Compound; Space group; Case; Theory; Remark; Result; measured
Co3Fe4; -; film, in (001) orientation,, about 10 Å thick ({100} on the underlying cubic axes), with Ru for the outermost Fe; MS-B86bl; -; vacuum work function 4.59 eV; -
HgPd; P2_13; -; r2SCAN; -; average volume per atom 18.1 Å³/atom; HgPd (P4/mmm): volume = 16.91 Å³/atom (diffraction)
MgCN2 (magnesium carbodiimide); Pnma; (010) facet, 6.5 Å film; r2SCAN; -; surface energy 0.76 J/m^2; -
SnNi7; Fm-3m; neutral missing Ni atom (VNi) (next to 12 Ni), 32-atom cell; HISS; -; "net spin magnetic moment per cell 22.2 Bohr magnetons; maximum atom-resolved spin moment 0.986 Bohr magnetons"; -
Mn2GaGe; I4mm; (110) surface, 3.8 Å film; HSE06; -; "D(E) averaged from about 0.2 eV below to about 0.2 eV above EF 0.320 states/eV per atom; spin polarisation near the Fermi level 15.95 %; maximum atom-resolved spin moment 4.267 Bohr magnetons"; -
ordered SnCdSTe0.25Se0.75; Fmm2; -; r2SCAN; doubtful; electron effective mass m* 0.26 m_0; -
PdCoP; P4/nmm; (100) facet, 5.3 Å film; r2SCAN; -; surface energy 1.81 J/m^2; -
TiCu2Li2S4; I-42m; (001) facet, 5.6 Å film; r²SCAN+rVV10; -; IP 3.84 eV; -
SnHf3Se6Te2; Cm; two-dimensional (2D) nanosheet, 1 layer; BEEF-vdW; doubtful: it includes the strain energy of another functional's geometry; heat of formation -0.88 eV per atom; -
Zn3Mg3S2Te4; P1; Cu substituting for Mg (CuMg) (next to 2 S and 2 Te), 1 in 9; r²SCAN+D3(BJ)-ATM; -; "net spin magnetic moment per cell 1 Bohr magnetons; maximum atom-resolved spin moment 0.228 Bohr magnetons"; -
AlCuRhSc; F-43m; (110) facet, 6.5 Å film; PBEsol; -; surface energy 1.54 J/m^2; -
tetragonal strontium nickel tungstate; -; Zn substituting for Ni (ZnNi), 1 in 4; r2SCAN; -; "net spin magnetic moment per cell 6 Bohr magnetons; maximum atom-resolved spin moment 1.689 Bohr magnetons"; -
BeZnS2; Pmn21; -; PBEsol+D3; -; electron effective mass m* 0.39 m_0; -
AlGa2BAs4; Cm; C substituting for As (CAs) (site 1 of 4), 1 in 36; HSE06; -; "calculated largest gap near EF 1.252 eV; calculated HOMO-LUMO gap 0.000 eV"; -
Ni7Ge2Si; I4/mmm; (100) facet, 3.6 Å film; HISS; -; calculated band-gap energy 0.00 eV; -
Al6Ge5; R-3c; Si substituting for Al, 1 in 24; r2SCAN; -; "cell length a 11.46 Å; c lattice constant 11.65 Å; doped-site bond distance d_avg, averaged over the 5 nearest neighbours 2.546 Å; relative change in volume per atom -0.120 %"; -